Crystal  Symmetry  Theory  Elastic stiffness c33 [GPa]  Elastic stiffness c44 [GPa]  Elastic stiffness c66 [GPa]  observed
jamesonite (FePb₄S₁₄Sb₆)  -  PBE  38.3  16.4  8.3  -
rutile SnO2  P42/mnm  RPBE  358  80.6  167  C33 449.6 GPa (cassiterite (rutile structure), 298 K), C44 103.1 GPa (single crystal, 300 K), C66 207.4 GPa (cassiterite (rutile structure), 298 K)
orthorhombic BeN₂Si  Pna2₁  revTPSS  517  153  180  -
CoP₃ skutterudite  -  optB86b-vdW  326  114  114  -
skutterudite CeOs₄P₁₂  -  vdW-DF-cx  358  119  119  -
tetragonal BW  -  MS2  623  232  270  -
half-Heusler NiSnZr  F-43m  HSEsol  277  80.1  80.1  -
half-Heusler NiSnTi  -  vdW-DF3-opt2  231  67.3  67.3  -
CaGeO3 perovskite  Pnma  AM05  313  118  137  -
sylvanite (AgAuTe₄)  -  HSEsol  96.4  18.7  32.3  -
orthorhombic AlO₃Y  -  revPBE  340  125  148  -
cubic Cl₃CsPb  Pm-3m  PBE0  52.0  5.4  5.4  C44 5.04 GPa (by ultrasound)
B₆Gd  Pm-3m  r2SCAN+rVV10  494  55.6  55.6  C44 42 GPa (single crystal, 200 K, ultrasonic)
Ba₄O₁₀Ru₃  Cmce  B3LYP  138  50.4  40.0  -
brucite H₂MgO₂  P-3m1  r2SCAN0  63.0  28.3  64.2  C33 46.3 GPa (brucite, trigonal, single crystal, 300 K, Brillouin scattering), C44 21.7 GPa (brucite, trigonal, single crystal, 300 K, Brillouin scattering)
hexagonal HoMnO₃  P6₃cm  r2SCAN+U  339  103  59.1  -